Computed values

GaBAs2 [I-42d, No. 122]; SevenNet-0 (machine-learned potential); V/N: 18.1 A^3/atom
MgZnSSe [P3m1, No. 156]; LDA; V/N: 21.8 A^3/atom
Pd-Rh compound PdRh3 [Pm-3m, No. 221]; PBEsol; V/N: 13.8 A^3/atom
CsCl-type MgRh [Pm-3m]; PBEsol; V/N: 14.6 A^3/atom; vs measured: volume = 14.88 Å³/atom (diffraction)
scandium indium nitride (ScInN2) [P4/mmm, No. 123], -2% equibiaxial strain in (001); PET-OMat-S (machine-learned potential); V/N: 12.1 A^3/atom
lithium calcium germanate [I-42m, No. 121]; PET-OMAD-S (machine-learned potential); V/N: 10.7 A^3/atom; vs measured: volume = 10.89 Å³/atom (diffraction)
Al4As3N [P-43m, No. 215]; GFN1-xTB (tight binding); V/N: 18.9 A^3/atom
Ruddlesden-Popper distrontium titanate [I4/mmm, No. 139], at 4 GPa; rigid-ion Morse (force field); V/N: 13.4 A^3/atom; vs measured: Sr2TiO4 (I4/mmm) at ambient pressure: volume = 13.58 Å³/atom (diffraction)
rock-salt LaTe [Fm-3m], -3% biaxial strain in the (111) plane; r²SCAN; V/N: 33.7 A^3/atom; vs measured: unstrained LaTe (Fm-3m): volume = 33.22 Å³/atom (diffraction)
bcc barium metal; PBEsol; V/N: 58.0 A^3/atom; vs measured: volume = 62.50 Å³/atom (5 K, diffraction)
Sr3CaO4 [Pm-3m]; rigid-ion Morse (force field); V/N: 16.2 A^3/atom
W2Ag [P-3m1]; LDA; V/N: 15.7 A^3/atom
full-Heusler LiRhGa2; LDA; V/N: 13.1 A^3/atom; vs measured: volume = 13.55 Å³/atom (diffraction)
CsCl-type YIn; PET-OMAD-S (machine-learned potential); V/N: 25.4 A^3/atom; vs measured: volume = 27.65 Å³/atom (diffraction)
InBN2 [P-4m2, No. 115], -0.5% equibiaxial strain in (110); SevenNet-0 (machine-learned potential); V/N: 10.3 A^3/atom
ScF3 [Pm-3m]; PBEsol; V/N: 16.3 A^3/atom; vs measured: volume = 16.15 Å³/atom (300 K, diffraction)